PET-OMAD-S (machine-learned potential) gives the Pb_{Si} defect (site 5 of 7) in ordered Sn0.25Ge0.3125Si0.4375 (space group P3m1) (substitution level 1/21) a substitutional energy of 0.4 eV.
HSE06 predicts that a (110) slab of AuBiPd2 (space group Fm-3m) (4.6 Å thin film) (remark: doubtful: it includes the strain energy of another functional's geometry) has a surface energy per unit area of 0.8 J/m2.
HSE06 gives a (010) slab of Cs4O4Ru (space group C2/m) (6.6 Å thin film) a theoretical VBM–CBM gap of 1.1 eV.
HSEsol gives a (110) slab of Ga2PdRu (space group P4/mmm) (4.3 Å thin film) (remark: doubtful) a DOS within ~0.2 eV of E_F of 0.579 states/eV per atom.
PBEsol predicts that BaGeIrSn (space group P4/nmm) has a bulk modulus B_0 of 59 GPa.
PBEsol gives a (001)-oriented slab of Fe2Ni6Pd (thickness: approx. 7 Å, indexing: ordered cell, substitution: Pt for outermost Ni) a magnetization M of 1.1 Bohr magnetons per atom.
HSE06 gives the Sn_{Al} defect in AlGe2InSr (space group P3m1) (substitution level 1/9) a substitutional energy of 0.7 eV.
PBEsol predicts that a (110) slab of Al3CoCuNi (space group P4mm) (4.1 Å thin film) has a mean nearest-neighbour (NN) spacing of 2.449 Å, a separation of the film's two opposite outermost atomic planes of 2.107 Å and a shortest interatomic distance d_min of 2.424 Å.
r²SCAN gives the V_{Sr}^{×} defect in Co2SrZn3 (space group P6/mmm) (calculated in a cell of 36 atoms) an average outward relaxation of the first-neighbor shell around the defect of -0.045 Å and a largest host-atom relaxation distance of 0.183 Å.
rev-vdW-DF2 gives the As_{S} defect (site 2 of 3) in HfS3SnTe (space group P3m1) (substitution level 1/12) a DOS within ~0.4 eV of E_F of 0.272 states/eV per atom.
PBEsol gives a neutral Mo-on-Co antisite (site 1 of 6) in NbWMo2Co12 (space group Imm2) (32-atom cell) a DOS within ~0.4 eV of E_F of 0.965 states/eV per atom, a spin polarization around the Fermi energy of -0.72 %, a M_tot per cell of 1.911 Bohr magnetons and a maximum local spin moment of 0.170 Bohr magnetons.
r²SCAN predicts that the (001) surface of Sc2Ta3C4 (space group C2/m) (13.7 Å film) has a DOS within ~0.2 eV of E_F of 0.322 states/eV per atom.
PBEsol gives B19 VPt (space group Pmma) a volume per atom of 14 A^3/atom. Measurements on VPt (P4/mmm) find a volume of 14.08 Å³/atom (diffraction).
PET-OMAD-S (machine-learned potential) predicts that Ir3Ti2V (space group P4/mmm) has a volume per atom of 14 A^3/atom.
LDA predicts that the (010) surface of Sr2CaP4 (space group Fdd2) (12.8 Å film) has a theoretical direct band gap of 0.929 eV.
vdW-DF-cx gives Au8SnZn2 (space group C2/m) (remark: doubtful: it includes the strain energy of another functional's geometry) a formation enthalpy of -0.1 eV/atom.